Simulation summary

We ran GGA-PBEsol on rhombohedral Mg5Se2Te3 [R3m] and found that its C13 is 27.49 GPa, its C33 is 65.56 GPa, its C44 is 10.47 GPa, its Poisson's ratio νH in the Hill approximation is 0.356, its longitudinal wave velocity of the polycrystalline aggregate is 3.945 km/s and its shear sound speed (polycrystalline) is 1.863 km/s.

We ran HISS on orthorhombic intermetallic RePt2 [Cmcm] and found that its average volume per atom is 14.6 Å³/atom.

We ran HSE on trigonal Na2PdC2 (sodium palladium carbide) [P-3m1] and found that its crystallographic density Dx is 3.207 g/cm^3, its mean nearest-neighbour distance is 1.957 Å, its a-axis lattice constant is 4.481 Å, its cell parameter along the c axis is 5.253 Å and its average nearest-neighbor distance at the 12-coordinate Na site is 3.053 Å. In the lab, it shows a = 4.464 Å (powder diffraction).

When orthorhombic PbS2 (lead sulfide) [Pnnm] is calculated with vdW-DF2, the calculated smallest direct gap is 0.900 eV.